Simulation summary

Mn2IrIn in F-43m
functional: r²SCAN
remark: not the ground state
average volume per atom: 15.9 Å^3/atom

Ca3AsBrCl2 in P4/mmm
functional: PBEsol
average volume per atom: 27.2 Å^3/atom

Ti2VMoN2 in Imm2
functional: optPBE-vdW
average volume per atom: 12.1 Å^3/atom

HfZrGe2O8 in Cm, under 20 GPa
functional: vdW-DF3-opt1
average volume per atom: 11.2 Å^3/atom

InAlAsSb in P-4m2
functional: PET-MAD-S 1.6 (machine-learned potential)
average volume per atom: 28.7 Å^3/atom

titanium(IV) oxide-II in Pbcn, (001) in-plane biaxial strain of -0.5%
functional: LDA
average volume per atom: 9.8 Å^3/atom
experiment: unstrained TiO2 (P42/mnm): volume = 10.40 Å³/atom (diffraction)

InAl2BSb4 in P3m1
functional: r²SCAN
average volume per atom: 28.0 Å^3/atom

SrNiGaGe2 in I4mm
functional: AM05
average volume per atom: 18.7 Å^3/atom

MgY2HfO6 in R3
functional: vdW-DF2
average volume per atom: 13.5 Å^3/atom

TaRuPtNi in Pmmm
functional: BEEF-vdW
average volume per atom: 14.5 Å^3/atom

BaLaGa2O6 in Fm-3m
functional: HSE06
average volume per atom: 12.2 Å^3/atom

zinc-blende CdSe in F-43m, +1.5% biaxial strain in the (111) plane
functional: WC
average volume per atom: 28.8 Å^3/atom
experiment: unstrained CdSe (P63mc): volume = 28.05 Å³/atom (diffraction)

α-plumbous oxide in P4/nmm
functional: r2SCAN+rVV10
average volume per atom: 19.9 Å^3/atom
experiment: volume = 19.88 Å³/atom (300 K, diffraction)

cubic Rb2KGaF6
functional: HSE06
average volume per atom: 17.5 Å^3/atom

SbAlF6 in R-3
functional: PET-OMat-S (machine-learned potential)
average volume per atom: 15.0 Å^3/atom

Ti6Ni4InGa in I4/mmm
functional: HISS
average volume per atom: 14.6 Å^3/atom